{"formula": "RbCr2F6", "sg": "P4mm", "xc": "r2SCAN+U", "volume [Å³ per atom]": 15.2}
{"formula": "Cu2ZnSiS4", "sg": "Pmn2_1", "xc": "r2SCAN meta-GGA", "volume [Å³ per atom]": 17.9, "expt.": "volume 18.26 Å³/atom (296 K, diffraction)"}
{"formula": "LaPt2Si2", "sg": "I4/mmm", "xc": "DFT (PBE)", "volume [Å³ per atom]": 18.9}
{"formula": "NbAl", "sg": "Fd-3m", "xc": "DFT (PBE)", "volume [Å³ per atom]": 16.9}
{"formula": "Na3LaBi2", "sg": "P-3m1", "xc": "r2SCAN+rVV10", "volume [Å³ per atom]": 29.3}
{"formula": "spinel Ag2WO4", "xc": "r2SCAN meta-GGA", "volume [Å³ per atom]": 14.6}
{"formula": "Rb2Ti3F14", "sg": "P321", "xc": "r2SCAN+U", "volume [Å³ per atom]": 16.4}
{"formula": "RbCr5Se8", "sg": "C2/m", "xc": "r2SCAN meta-GGA", "volume [Å³ per atom]": 22.1}
{"formula": "V6OsZn", "sg": "Pm-3", "xc": "r2SCAN meta-GGA", "volume [Å³ per atom]": 13.3}
{"formula": "VCo2IrH", "sg": "P4_2/mmc", "xc": "r2SCAN meta-GGA", "volume [Å³ per atom]": 10.1}
{"formula": "SiHBr3", "sg": "Pnma", "xc": "r2SCAN+D4", "volume [Å³ per atom]": 29.5}
{"formula": "SrCrF4", "sg": "P4/mmm", "xc": "r2SCAN+U", "volume [Å³ per atom]": 16.2, "expt.": "SrCrF4 (I4/mcm): volume 14.64 Å³/atom (diffraction)"}
{"formula": "PrCo4B", "sg": "P6/mmm", "xc": "r2SCAN meta-GGA", "volume [Å³ per atom]": 13.0, "expt.": "volume 13.02 Å³/atom (diffraction)"}
{"formula": "Cu2TiO3", "sg": "C2/m", "xc": "HSE06 hybrid DFT", "volume [Å³ per atom]": 12.4}
{"formula": "LiBC3", "sg": "Pmma", "xc": "r2SCAN meta-GGA", "volume [Å³ per atom]": 8.6}
{"formula": "EuNbO4", "sg": "C2/c", "xc": "r2SCAN meta-GGA", "volume [Å³ per atom]": 12.8}
{"formula": "KVO3", "sg": "R-3", "xc": "r2SCAN meta-GGA", "volume [Å³ per atom]": 18.3, "expt.": "KVO3 (Pbcm): volume 15.87 Å³/atom (diffraction)"}
{"formula": "Y3O3BrCl2", "sg": "Cmme", "xc": "r2SCAN+D4", "volume [Å³ per atom]": 18.5}
{"formula": "NaCa3ZrSe5", "sg": "P-1", "xc": "r2SCAN+rVV10", "volume [Å³ per atom]": 24.5}
{"formula": "LuSbO4", "sg": "P2/c", "xc": "r2SCAN meta-GGA", "volume [Å³ per atom]": 12.4}
{"formula": "NaTl2GaF6", "sg": "Fm-3m", "xc": "r2SCAN meta-GGA", "volume [Å³ per atom]": 14.8}
{"formula": "HfZrIrGe", "sg": "Pmmn", "xc": "DFT (PBE)", "volume [Å³ per atom]": 18.8}
{"formula": "TlBr", "sg": "Cmcm", "xc": "r2SCAN+rVV10", "volume [Å³ per atom]": 32.7, "expt.": "TlBr (Pm-3m): volume 31.52 Å³/atom (diffraction)"}
{"formula": "CsTe", "sg": "Pm-3m", "xc": "DFT (PBE)", "volume [Å³ per atom]": 48.5}
{"formula": "IrSi5As3", "sg": "P1", "xc": "DFT-LDA", "volume [Å³ per atom]": 18.2}
{"formula": "CsNaCu6S4", "sg": "C2/m", "xc": "r2SCAN meta-GGA", "volume [Å³ per atom]": 18.0}
{"formula": "BiMnS2Br", "sg": "C2/m", "xc": "r2SCAN+rVV10", "volume [Å³ per atom]": 23.2}
{"formula": "TlBiXeO2", "sg": "Cmcm", "xc": "r2SCAN+rVV10", "volume [Å³ per atom]": 28.4}
{"formula": "Sr2ScReO6", "sg": "I4/m", "xc": "r2SCAN meta-GGA", "volume [Å³ per atom]": 12.8}
{"formula": "Rb2KFeF5", "sg": "Pccn", "xc": "r2SCAN+U", "volume [Å³ per atom]": 19.4}
{"formula": "Cd2UO5", "sg": "C2/c", "xc": "r2SCAN meta-GGA", "volume [Å³ per atom]": 14.6}
{"formula": "LiMoO2", "sg": "P-1", "xc": "r2SCAN+U", "volume [Å³ per atom]": 9.2}